Computed values

COSc2 [I4_1/amd, no. 141] by r²SCAN => formation energy -2.15 eV/atom
boron nitride [R3m, no. 160] by vdW-DF-cx => formation energy -1.35 eV/atom [experiment: BN (phase not stated): formation enthalpy -252.4 kJ/mol (298 K)]
B3Ge4Sc4 [R3m, no. 160] by r²SCAN => formation energy -0.52 eV/atom
V-Zn compound VZn [P4/mmm, no. 123] by r²SCAN => formation energy 0.01 eV/atom
yttrium indium oxide [P6_3/mmc, no. 194] by GGA-PBE => formation energy -2.54 eV/atom
LaPt3Ge2 (lanthanum platinum germanide) [P6/mmm, no. 191] by r²SCAN => formation energy -0.75 eV/atom
YCrP (yttrium chromium phosphide) [P4/nmm, no. 129] by r²SCAN => formation energy -0.99 eV/atom
F6NbO2Ta [C2, no. 5] by r2SCAN+rVV10 => formation energy -3.33 eV/atom
Bi3BrSe4 [P2_1/m, no. 11] by r2SCAN+rVV10 => formation energy -0.49 eV/atom
Br6Cl2NbSi [C2/m, no. 12] by r2SCAN+rVV10 => formation energy -1.08 eV/atom
V3Cr2C2H4 [I4/mmm, no. 139], no spin by GGA-PBE => formation energy -0.21 eV/atom
LiMgPdSn-type CoFeMnSi by GGA-PBE => formation energy -0.37 eV/atom
Zr-Ta-W compound ZrTaW [Imma, no. 74] by GGA-PBE => formation energy -0.07 eV/atom
Na-Sc-Sn compound NaScSn [Pnma, no. 62] by GGA-PBE => formation energy -0.31 eV/atom
CmTlPb2Po4 [I4/mmm, no. 139] by r²SCAN => formation energy -0.61 eV/atom
CsTaTe3 (cesium tantalum telluride) [P6_3mc, no. 186] by r²SCAN => formation energy -0.75 eV/atom
AgFeCrS3 (silver iron chromium sulfide) [Cm, no. 8] by r2SCAN+rVV10 => formation energy -0.62 eV/atom
LiNdO2 (lithium neodymium oxide) [P2_1/c, no. 14] by r²SCAN => formation energy -3.03 eV/atom
CaCu2S2 (calcium copper sulfide) [P-3m1, no. 164] by r2SCAN+rVV10 => formation energy -1.11 eV/atom
BeCl2 [Pa-3] by r2SCAN0 => formation energy -1.66 eV/atom [experiment: BeCl2 (phase not stated): formation enthalpy -118.5 kcal/mol (298 K)]
CsNaMoO4 [P3] by r2SCANh => formation energy -2.21 eV/atom
KAlSe2 (potassium aluminum selenide) [C2/c, no. 15] by r2SCANh => formation energy -1.39 eV/atom
potassium ferrite [I-42d, no. 122] by r2SCAN+U => formation energy -1.80 eV/atom [experiment: KFeO2 (Pbca): formation enthalpy -691 kJ/mol (298 K, thermochemical tables)]
Ru2SiP [Pmn21] by r²SCAN => formation energy -0.66 eV/atom